{"formula": "Sn4SiGe5", "sg": "Cm", "xc": "PET-OMat-S (machine-learned potential)", "remark": "without LO-TO splitting", "highest-frequency Γ mode without LO–TO splitting [cm^-1]": 346}
{"formula": "NbN (niobium nitride)", "sg": "I41md", "case": "(001) in-plane biaxial strain of +2.4%, no out-of-plane cell relaxation", "xc": "r2SCAN", "average nearest-neighbor distance [Å]": 2.264, "min. Nb–1NN distance [Å]": 2.264, "maximum distance from Nb to its first-shell neighbors [Å]": 2.287}
{"formula": "Cd2HgZn3O6", "sg": "P3m1", "case": "lattice parameters set to Mg2HgZn3O6 values", "xc": "MS2", "calculated E_g [eV]": 0.00}
{"formula": "CaBi2ZrO6", "sg": "R3", "case": "at p = 6 GPa", "xc": "PBEsol", "static relative permittivity": 32.6}
{"formula": "BeS (beryllium sulfide)", "sg": "P42/mnm", "case": "under uniaxial strain of +1% in the [001] direction", "xc": "SevenNet-l3i5 (machine-learned potential)", "mean atomic volume [Å³/atom]": 15.2}
{"formula": "Zr3CoAu5Al3", "sg": "Imm2", "xc": "N12", "heat of formation [eV/atom]": -0.52}
{"formula": "BaSr3H4N4", "sg": "Imm2", "xc": "PBEsol", "remark": "doubtful", "mean clamped-ion dielectric constant": 4.626, "directionally averaged long-wavelength refractive index": 2.151}
{"formula": "NaInS2", "sg": "P3m1", "xc": "PET-OMat-S (machine-learned potential)", "lowest ω_opt(Γ) (< 0 if imaginary) [cm^-1]": 83.76}
{"formula": "Ir2Al2Ge", "sg": "P-3m1", "xc": "HISS", "C33 [GPa]": 343.6, "C44 [GPa]": 97.96, "isotropic Poisson ratio (VRH)": 0.312, "longitudinal wave speed c_L in a polycrystal [km/s]": 5.474, "isotropic aggregate V_S [km/s]": 2.862, "Debye temperature from elastic constants [K]": 383.9}
{"formula": "As2SnSe5", "sg": "P1", "case": "on the lattice of Sb2SnSe5", "xc": "r2SCAN+D3(BJ)", "remark": "without LO-TO splitting", "highest-frequency Γ mode without LO–TO splitting [cm^-1]": 275}
{"formula": "HfSi2C3", "sg": "P3m1", "xc": "PBEsol", "lowest ω_opt(Γ) (< 0 if imaginary) [cm^-1]": 77.08}
{"formula": "NbMoSeTe3", "sg": "P3m1", "xc": "optB86b-vdW", "remark": "doubtful: a missing or small moment may come from starting with too little spin, or none", "magnetization M [μB/atom]": 0.01}
{"formula": "RbLaO2", "sg": "R3m", "case": "on the lattice of CsLaO2", "xc": "DSH", "calculated lowest direct bandgap [eV]": 6.020}
{"formula": "TiSi3O8", "sg": "P-4", "xc": "SevenNet-l3i5+D3(BJ) (machine-learned potential)", "mean atomic volume [Å³/atom]": 16.7}
{"formula": "Ta3TiW4", "sg": "Cmmm", "xc": "PET-MAD-S 1.6 (machine-learned potential)", "bulk modulus K [GPa]": 188}
{"formula": "ScPtRhZn", "sg": "I-4m2", "xc": "PBEsol", "density of states N(E) averaged over approximately E_F ± 0.2 eV [states/eV per atom]": 0.445, "mean Fermi velocity ⟨v_F⟩ [10⁵ m/s]": 4.023}
{"formula": "Cr3Si-type Nb3Pt", "lab value": "volume 17.16 Å³/atom (diffraction)", "xc": "PBEsol", "mean atomic volume [Å³/atom]": 16.9}
{"formula": "MgZnO2", "sg": "P-4m2", "case": "at 10 GPa", "lab value": "MgZnO2 (alloy, P63mc): band gap 4.5 eV (film)", "xc": "HSE06", "calculated lowest direct bandgap [eV]": 3.928}
{"formula": "RbTaSI2Cl2", "sg": "C2", "xc": "DD-RSH-CAM", "calculated E_g [eV]": 3.39}
{"formula": "Sn4S5", "sg": "I4/m", "case": "-1.2% biaxial strain parallel to (110)", "xc": "HSE06", "calculated E_g [eV]": 0.00}
{"formula": "Nb6MoW3", "sg": "Amm2", "xc": "PET-OMAD-S (machine-learned potential)", "modulus of rigidity (Hill average) [GPa]": 54.89, "Young's modulus E in the Hill approximation [GPa]": 150.6, "maximum zone-centre vibrational frequency of the computational cell [cm^-1]": 228.2, "energy of mixing ΔE_mix (reference states: Nb3Mo2 and Nb3W2, both in space group I4/mmm) [meV per atom]": -0.061, "isotropic Poisson ratio (VRH)": 0.371, "longitudinal wave speed c_L in a polycrystal [km/s]": 4.733}
{"formula": "LiZnPO4 (lithium zinc phosphate)", "sg": "I-4", "xc": "r2SCAN+rVV10", "calculated lowest direct bandgap [eV]": 5.773}
{"formula": "TiCuZnAl", "sg": "F-43m", "xc": "AM05", "mean atomic volume [Å³/atom]": 13.9}
{"formula": "SnGe3Si6", "sg": "I-4m2", "xc": "PBEsol", "mean atomic volume [Å³/atom]": 22.0}
{"formula": "In2AlP2N", "sg": "Cm", "xc": "PET-OMat-S (machine-learned potential)", "mean atomic volume [Å³/atom]": 20.5}
{"formula": "Si5C3", "sg": "I-42m", "case": "+1.5% uniaxial strain along [001]", "xc": "r2SCAN", "strain energy per atom [meV per atom]": 2.171, "uniaxial tensile stress (negative in compression) [GPa]": 3.801}
{"formula": "LaSeO3F", "sg": "P21/m", "xc": "HISS", "lowest ω_opt(Γ) (< 0 if imaginary) [cm^-1]": 38.80}
{"formula": "In2STe2", "sg": "Cc", "xc": "r2SCAN", "remark": "doubtful: two programs disagree under PBEsol", "ρ_calc [g/cc]": 4.986}
{"formula": "Ba2SrCdS4", "sg": "Cmmm", "xc": "r2SCAN", "direction-averaged hole mass m_h (harmonic mean) [mₑ]": 0.607}
{"formula": "LiHBrI", "sg": "Pm", "xc": "LDA", "remark": "doubtful", "direction-averaged hole mass m_h (harmonic mean) [mₑ]": 0.677}
{"formula": "VMnAs", "sg": "P4/nmm", "xc": "r2SCAN", "density of states N(E) averaged over approximately E_F ± 0.4 eV [states/eV per atom]": 0.483, "maximum atom-resolved spin moment [Bohr magnetons]": 3.873}
{"formula": "V3Cu2", "sg": "I4/mmm", "case": "at p = 4 GPa", "xc": "HSE06", "calculated E_g [eV]": 0.00}